Calculated properties

V3Ni in Pm-3n, Sb substituting for Ni, 12.5% Sb | PBEsol+DMFT | largest lasting moment of a d shell in the paramagnet: 0.309 μB | largest instantaneous moment of a d shell: 1.927 μB
Zr3Mn2Au in P4/mmm, (110)-oriented surface, 6.7 Å film | r²SCAN (remark: doubtful) | surface energy: 1.24 J/m²
Cd3ZnSe2Te2 in Pm, copper incorporated on the cadmium sublattice (Cu_Cd) (site 2 of 3), 1 in 12 | r2SCAN+SOC (remark: doubtful: it includes the strain energy of another functional's geometry) | substitution energy: 1.68 eV
RbFeO6I in P312 | r²SCAN | largest spin moment on one atom: 1.734 μB
Ta5Ru6Pt in Immm | r²SCAN | volume: 15.5 Å³ per atom
Hf2WTiO8 in Cmm2 | HISS | net magnetic moment: 0.17 μB per atom
Mg2Hg6SeSTe6 in Pm | GGA-PBEsol | volume: 32.0 Å³ per atom
ordered Sn0.2Ge0.8Te in Cm, (010)-oriented surface, 4.2 Å film | r2SCAN+rVV10 (remark: doubtful: it includes the strain energy of another functional's geometry) | surface energy: 0.32 J/m²
Ca3FeO4 in Pm-3m | GGA-PBEsol | density of states within about 0.4 eV of the Fermi level: 0.391 states/eV per atom | spin polarisation near the Fermi level: -99.33 % | shear modulus (Hill average): 80.59 GPa | Young's modulus (Hill average): 200.2 GPa | highest zone-centre vibration of the computed cell: 418.4 cm⁻¹ | largest spin moment on one atom: 3.548 μB
CrAlF6 in R-3 | DFT-LDA (remark: doubtful: it includes the strain energy of another functional's geometry) | formation energy: -3.27 eV per atom
MgZn2F6 in P-31m | GGA-PBEsol | formation energy: -2.68 eV per atom
rhombohedral Ba2BiTaO6, tungsten incorporated on the barium sublattice (W_Ba), 1 in 6 | HSE | calculated widest gap near the Fermi level: 1.724 eV | calculated gap between filled and empty levels: 1.724 eV | net spin moment of the cell: 2 μB [lab value: Ba2BiTaO6 (R-3): band gap 3.2 eV (film, 40 nm, optical absorption)]
Hf2Co3NiSi4 in P-4m2, Mo substituting for Hf, 1 in 8 | MACE-MPA-0 (machine-learned potential) | substitution energy: 2.39 eV
ZrSnS4 in P21, vanadium incorporated on the zirconium sublattice, 1 in 4 | GGA-PBEsol | net spin moment of the cell: 1 μB | largest spin moment on one atom: 0.759 μB
Y3Zn2Si4 in C2/m, neutral Y-on-Zn antisite, 27-atom cell | r²SCAN | mean outward shift of the defect site's first shell of neighbours: 0.060 Å | largest shift of a host atom: 0.354 Å
CuHg2BS4 in I-4, (100)-oriented surface, 13.6 Å film | HSE12+SOC | calculated smallest direct gap: 1.744 eV
PdSi2P3 in Imm2, arsenic incorporated on the phosphorus sublattice (As_P) (next to 2 Pd and 2 Si), 1 in 15 | r²SCAN | density of states within about 0.4 eV of the Fermi level: 0.136 states/eV per atom
Zr3Pt2PdZn3 in P-62m, (10-10)-oriented surface, 12.4 Å film | SOGGA (remark: doubtful: it includes the strain energy of another functional's geometry) | surface energy: 2.26 J/m²
kesterite Cu2ZnGeS4 in I-4, lead incorporated on the zinc sublattice (Pb_Zn), 1 in 5 | HSE (remark: doubtful: it includes the strain energy of another functional's geometry) | substitution energy: 2.09 eV
ZrNiSi in P4/nmm, Cu substituting for Ni, 1 in 8 | r2SCAN+rVV10 | density of states within about 0.4 eV of the Fermi level: 0.547 states/eV per atom
Pt8PdAl2 in C2/m, (001) surface, 17.8 Å film | WC | density of states within about 0.2 eV of the Fermi level: 0.812 states/eV per atom
Co2B in I4/mcm, tetragonal, Na substitutional on Co, substitution level 1/16 | GGA-PBEsol | substitution energy: 3.41 eV
ScO in P63/mmc | GGA-PBEsol | density of states within about 0.4 eV of the Fermi level: 0.315 states/eV per atom
Ca3YPt4 in I4/mmm, neutral calcium monovacancy (V_Ca) (8-fold site), 32-atom cell, from the pure elements | PET-OMat-S (machine-learned potential) | formation energy: 3.08 eV